## Bi2InO3I3 (Pmmn)
r²SCAN+rVV10 results
formation energy per atom: -1.15 eV per atom

## RbCrO2 (P63/mmc)
r²SCAN+U results
E(lowest non-altermagnetic order) − E(lowest altermagnetic order): 0.2 meV per magnetic atom
mean altermagnetic spin-splitting energy ⟨ΔE⟩: 0.000 eV
max. AM spin splitting: 0.01 eV

## Al1 Hf1 Ni1 (P-62m)
r2SCAN results
density: 9.48 g cm⁻³
energy relative to competing phases: -76 meV per atom
cohesion energy: 5.54 eV per atom
density of states at the Fermi energy: 0.30 per eV per atom

## Cu3 O4 (Cmmm)
r²SCAN+rVV10 results
density: 5.35 g cm⁻³
energy relative to competing phases: 87 meV per atom
cohesion energy: 4.02 eV per atom
density of states at the Fermi energy: 0.25 per eV per atom

## Co₂O₂(SO₄)·3H₂O (Cc)
r²SCAN+rVV10 results
average volume per atom: 8.2 A^3/atom

## K2MnI6 (P21/c)
r²SCAN+rVV10 results
calculated energy gap: 0.23 eV

## Cd1 Mn3 O4 (I-42m)
r²SCAN+U results
density: 5.06 g cm⁻³
energy relative to competing phases: 39 meV per atom

## Na2NiO3 (C2/m)
PBE results
average volume per atom: 10.5 A^3/atom

## Ag2 Cl4 Cs1 K1 (I-4)
r²SCAN+rVV10 results
calculated smallest direct band-gap energy Eg,dir: 2.58 eV

## antifluorite K2ReCl6 (Fm-3m)
r²SCAN+rVV10 results
average volume per atom: 25.5 A^3/atom
measured: volume = 26.64 Å³/atom (diffraction)

## Mn2 O9 Pb5 (Cm)
r²SCAN+U results
density: 8.48 g cm⁻³
energy relative to competing phases: 156 meV per atom

## Al5 Fe4 Nb1 (Cmmm)
r2SCAN results
density: 5.98 g cm⁻³
energy relative to competing phases: 82 meV per atom
cohesion energy: 4.55 eV per atom

## TiIrP (P63mc)
r2SCAN results
net spin moment: 0.00 μB/atom

## rocksalt CoO
G0W0 from HSE06 results
minimum direct quasiparticle gap within a single spin channel (G_0W_0, HSE06 starting point): 4.69 eV
CBM spin splitting ΔE_CBM (G₀W₀/HSE06): 0.00 eV
QP energy gap Eg from HSE06-based G0W0: 3.72 eV
valence band edge spin splitting (HSE06+G0W0): 0.00 eV

## Cs1 Fr1 Te1 (P-62m)
the RPA on the volume (on PBEsol's orbitals) results
equilibrium volume V0 within the random phase approximation (RPA): 52.26 A^3/atom

## Eu1 H6 La1 Na1 (P3)
r2SCAN results
first-step weight loss due to H₂ release: 0.16 %

## K3AlTe3 (P21/c)
r²SCAN+rVV10 results
average volume per atom: 36.9 A^3/atom

## Nb1 Re1 (Pm-3m)
PBE results
formation energy per atom: -0.28 eV per atom

## Ca1 H3 Li1 (R-3c)
derived from G0W0 from HSE06 results
ΔEg (G₀W₀ − HSE06): 1.19 eV

## I6 Ni1 Po1 (R3)
r²SCAN+rVV10 results
maximum local magnetic moment: 1.44 μB
magnetization: 0.00 T
FM stabilisation energy against the most favourable competing order: -1 meV per magnetic atom

## Ca1 H1 I1 S1 (P6₃mc)
r²SCAN+rVV10 results
formation energy per atom: -1.37 eV per atom

## Cu1 S2 Ta1 (R3m)
r2SCAN results
calculated smallest direct band-gap energy Eg,dir: 1.44 eV

## beta-Ag₂Te (P2₁/c)
r²SCAN+rVV10 results
average volume per atom: 22.5 A^3/atom
measured: volume = 22.61 Å³/atom (diffraction)

## CoNiH2 (P4/mmm), no spin
r2SCAN results
average volume per atom: 6.1 A^3/atom

## Mn1 O6 Sb2 (P4₂/mnm)
r²SCAN+rVV10 results
formation energy per atom: -1.75 eV per atom

## Ga1 Mn1 Y1 (Amm2)
r2SCAN results
formation energy per atom: -0.46 eV per atom

## Cd1 Ge1 La2 O6 (R-3)
DD-r²SCANH with spin-orbit coupling results
calculated energy gap: 5.66 eV

## KHSO4 (P21)
r²SCAN+rVV10 results
formation energy per atom: -1.70 eV per atom
measured: KHSO4 (mercallite, Pbca): formation enthalpy = -277.4 kcal/mol, or -1.718 eV/atom

## Ge1 I3 Li1 (P3m1)
r²SCAN+D4 results
density: 4.45 g cm⁻³

## AlPO4 (C222)
r2SCAN results
remark: without LO-TO splitting
maximum zone-center phonon frequency (no LO-TO splitting): 1256 cm⁻¹

## Bi1 Cl3 S3 Y2 (Pmmn)
HSE06 results
calculated energy gap: 2.57 eV

## P1 Si2 U7 (I4mm)
r2SCAN results
remark: the magnetic order is undecided
maximum local magnetic moment: 2.25 μB
magnetization: 0.00 T
abs(P(EF)): 0.0 %
FM stabilisation energy against the most favourable competing order: -13 meV per magnetic atom